## Li2LaGaO4 (I-42m), on the lattice of Li2LaAlO4
GGA-PBEsol results
lowest optical phonon at the zone centre (negative if imaginary): 172.2 cm⁻¹
mean electronic relative permittivity: 4.112
long-wavelength refractive index (mean over directions): 2.028
birefringence (extraordinary less ordinary index): 0.022

## cubic BaZrO3 (Pm-3m)
r2SCAN+rVV10 results
volume: 14.7 Å³/atom
experiment: volume 14.73 Å³/atom (diffraction)

## Pd2ZrO6 (#162)
PBE0 results
calculated band gap: 3.50 eV

## Zn3CdSSe2Te (P1)
PET-OMat-S (machine-learned potential) results
volume: 25.6 Å³/atom

## AlReGe (#129)
HSE results
calculated band gap: 0.81 eV

## Hg5CdSe2Te4 (#8), at 1 GPa
Stillinger-Weber (force field) results
volume: 31.1 Å³/atom

## ZrSb2O6F2 (#164)
vdW-DF-cx results
volume: 15.0 Å³/atom

## NaBe4As3 (R-3m)
r²SCAN results
formation energy: -0.31 eV/atom

## PbSnCu4Te6 (#8)
HSE results
density of states within about 0.4 eV of the Fermi level: 0.138 states/eV per atom

## titanium triselenide (TiSe3) (#11), +3.6% shear strain between [010] and [100]
r2SCAN+rVV10 results
energy relative to the unstrained cell: 2.328 meV/atom
shear stress: 0.956 GPa

## SnAu2Sb (#166), +0.75% biaxial strain in the (11-20) plane
r2SCAN+rVV10 results
volume: 22.8 Å³/atom

## In2Al2PAs3 (Cm)
SCAN+rVV10 results
volume: 24.5 Å³/atom

## InLaSe3 (#11)
GGA-PBEsol results
formation energy: -1.20 eV/atom

## Ca5SSe4 (#71)
r²SCAN results
formation energy: -2.34 eV/atom

## BaSeSO6 (#146), +1.6% biaxial strain in the (0001) plane
rVV10 results
calculated band gap: 3.09 eV

## Pt5Mn (#65)
HISS results
remark: without LO-TO splitting
highest zone-center phonon frequency: 221 cm-1

## NaSbTe2 (P4mm)
HSE results
calculated band gap: 0.31 eV
experiment: NaSbTe2 (alloy, Fm-3m): band gap 0.47 eV

## Ga2La2O2Se3S (#26)
r²SCAN results
volume: 20.0 Å³/atom

## BeO (F-43m), +1.5% biaxial strain in the (001) plane
PET-OMat-S (machine-learned potential) results
volume: 7.2 Å³/atom
experiment: unstrained BeO (P63mc): volume 6.90 Å³/atom (diffraction)

## stibnite antimony sulfide (#62), +3% biaxial strain in the (001) plane
r2SCAN+D3(BJ) results
lattice constant a: 11.80 Å
lattice constant b: 3.952 Å
lattice constant c: 10.94 Å
density: 4.422 g/cm³
mean distance to the nearest neighbour: 2.510 Å
shortest distance from Sb to its first shell of neighbours: 2.461 Å
experiment: Sb2S3 (Pnma): a = 11.311, b = 3.836, c = 11.227 Å (300 K, powder XRD, on the paper's own axes); unstrained Sb2S3 (black, Pnma): density 4.6 g/cm³ (298 K)

## AuCd-type PtNb, +1.6% uniaxial strain along [001]
HSE results
density of states within about 0.2 eV of the Fermi level: 0.632 states/eV per atom
mean Fermi velocity: 4.909 10⁵ m/s
energy relative to the unstrained cell: 4.155 meV/atom
uniaxial stress, positive in tension: 4.885 GPa

## TiIr (Cmmm), +1.5% biaxial strain in the (001) plane, other dimensions held
GGA-PBEsol results
lowest optical phonon at the zone centre (negative if imaginary): 95.23 cm⁻¹

## C11b AlCr2, -1.6% biaxial strain in the (110) plane
TM results
volume: 11.9 Å³/atom

## molybdenum diphosphide (MoP2) (#12)
AM05 results
density of states within about 0.2 eV of the Fermi level: 0.245 states/eV per atom

## SnPt5 (#189)
HSEsol results
volume: 15.5 Å³/atom

## PbAlCa6O2 (#225)
r²SCAN results
density: 3.738 g/cm³
mean distance to the nearest neighbour: 2.614 Å
lattice constant a: 9.656 Å
mean distance from Al to its 12 nearest neighbours: 3.414 Å
mean distance from Pb to its 12 nearest neighbours: 3.414 Å

## Ni2Co3Fe (#10)
r²SCAN results
net magnetic moment: 1.62 μB/atom

## Al2CdZnBr8 (#1)
rVV10 results
lowest optical phonon at the zone centre (negative if imaginary): 28.42 cm⁻¹

## InRu2Nb (#225), on the lattice of HfRu2In
GGA-PBEsol results
density of states within about 0.2 eV of the Fermi level: 0.118 states/eV per atom

## SrAgI2Br (C2), on the lattice of BaAgI2Br
HSE results
calculated smallest direct gap: 3.553 eV

## SrCaI4 (P2/m), -1% biaxial strain in the (100) plane
rev-vdW-DF2 results
calculated smallest direct gap: 3.460 eV

## La2LuScO6 (P21/c)
rMS-RPBEl results
remark: doubtful: it includes the strain energy of another functional's geometry
energy of mixing from LaLuO3 and LaScO3 in the Pnma structure: 4.595 meV/atom